Computed values

Crystal; Symmetry; Method; Length of lattice vector a [angstrom]; Lattice parameter b [angstrom]; Length of lattice vector c [angstrom]; lab value
cesium samarium cadmium selenide (CsSmCdSe3); Cmcm; BLYP; 4.462; 16.835; 11.642; a = 4.3, b = 15.779, c = 11.201 Å (153 K, diffraction, on the paper's own axes)